[DFT (PBEsol)] Au in Fm-3m: DOS within ~0.4 eV of EF = 0.321 states/eV per atom, GH = 23.64 GPa, VRH-averaged elastic modulus E = 67.86 GPa, elastic constant C11 = 191.8 GPa, elastic constant C12 = 165.4 GPa, elastic constant C44 = 34.90 GPa [experimental value: shear modulus = 27.6 GPa (fcc, 293 K), Young's modulus = 81 GPa (hard), C11 = 192.9 GPa (fcc, single crystal, 298 K), C12 = 169.7 GPa (single crystal, 0 K), C44 = 42 GPa (fcc)]
[SCAN] Nb₂CP MAX phase: DOS within ~0.4 eV of EF = 0.328 states/eV per atom
[DFT (PBE)] Al₂Y in Fd-3m, No. 227, neutral interstitial boron, supercell of 24 atoms: DOS within ~0.4 eV of EF = 0.420 states/eV per atom
[DFT (PBE)] ordered Sn₀.₂₅Ge₀.₁₂₅Si₀.₆₂₅ in R3m, No. 160: DOS within ~0.4 eV of EF = 0.065 states/eV per atom, GH = 46.35 GPa, VRH-averaged elastic modulus E = 112.1 GPa, elastic constant C11 = 129.6 GPa, elastic constant C12 = 33.13 GPa, elastic constant C13 = 27.00 GPa
[DFT (PBEsol)] HfZr2TiN4 in P2/m, neutral Ti-on-Hf antisite, 32-atom cell: DOS within ~0.4 eV of EF = 0.372 states/eV per atom
[DFT (PBE)] Ti₂CSn MAX phase: DOS within ~0.4 eV of EF = 0.507 states/eV per atom
[BLYP] Pt₂LaSi₂ in I4/mmm, No. 139, neutral interstitial carbon, supercell of 25 atoms: DOS within ~0.4 eV of EF = 0.413 states/eV per atom
[DFT (PBE)] spinel Cr₂FeS₄ in Fd-3m, No. 227: DOS within ~0.4 eV of EF = 0.461 states/eV per atom, spin polarization around the Fermi energy = 88.73 %, largest local magnetic moment (spin contribution) = 3.039 μB [experimental value: ordered moment = 3.69 μB (for Fe, 4 K, neutron powder diffraction)]
[DFT (r2SCAN)] Sn₂Li₅ in R-3m, No. 166, neutral lithium monovacancy (next to 5 Li and 3 Sn), supercell of 28 atoms: DOS within ~0.4 eV of EF = 0.178 states/eV per atom
[PBE+D3(BJ)] PtSTe in P-3m1, neutral S-on-Pt antisite (next to 6 S), 24-atom cell: DOS within ~0.4 eV of EF = 0.365 states/eV per atom
[TPSS] rock-salt SnSb in Fm-3m, Bi substituting for Sn, 1 in 16: DOS within ~0.4 eV of EF = 0.486 states/eV per atom
[GFN1-xTB (tight binding)] ordered PtS₀.₅Se₁.₅ in Pm, No. 6 (remark: doubtful: it relaxed to a cell whose proportions differ from the given one's by over 8%): DOS within ~0.4 eV of EF = 0.147 states/eV per atom
[r2SCAN+rVV10+SOC] WNbSSe₃ in Pmm2, No. 25 (remark: doubtful: the cells may differ in a second way, such as a distortion that only some of them made, so their differences needn't come from the stated change): DOS within ~0.4 eV of EF = 0.380 states/eV per atom
[SCAN] Zr₃CN in R3c, No. 161: DOS within ~0.4 eV of EF = 0.588 states/eV per atom
[DFT (PBEsol)] PbSnSi₃Ge₅ in Cm, No. 8: DOS within ~0.4 eV of EF = 0.102 states/eV per atom
[RPBE] C54 TiSi₂, tungsten replacing titanium, 1 of 12 replaced: DOS within ~0.4 eV of EF = 0.326 states/eV per atom
[DFT (PBEsol)] ZrHf₂CN₂ in I4/mmm, No. 139, molybdenum replacing zirconium, 1 of 5 replaced: DOS within ~0.4 eV of EF = 0.256 states/eV per atom
[r2SCAN+rVV10] CuIn5O8 in F-43m, neutral In vacancy (6-fold site), 28-atom cell (remark: doubtful): DOS within ~0.4 eV of EF = 0.363 states/eV per atom
[DFT (PBEsol)] PdTe₂ in P-3m1, No. 164, neutral tellurium monovacancy, supercell of 27 atoms: DOS within ~0.4 eV of EF = 0.496 states/eV per atom
[DFT (r2SCAN)] NiCo₃Si₈ in Cmmm, No. 65, gold replacing cobalt (site 1 of 2), 1 of 6 replaced: DOS within ~0.4 eV of EF = 0.181 states/eV per atom
[DFT (r2SCAN)] BaZrAl4Ge4 in P2/m (remark: doubtful: the k-mesh, or the interpolation on it, may be too coarse): DOS within ~0.4 eV of EF = 0.357 states/eV per atom
[DFT (r2SCAN)] Pb2Si3Ge5 in I-4m2, P substituting for Ge (site 1 of 3), 4% P: DOS within ~0.4 eV of EF = 0.112 states/eV per atom
[LAK] ZrHf₆N₇ in C2/m, No. 12, chlorine replacing nitrogen (site 1 of 4), x_Cl = 14.3%: DOS within ~0.4 eV of EF = 0.258 states/eV per atom
[DFT (PBE)] TaNbC in P3m1, neutral Ta vacancy, 27-atom cell: DOS within ~0.4 eV of EF = 0.461 states/eV per atom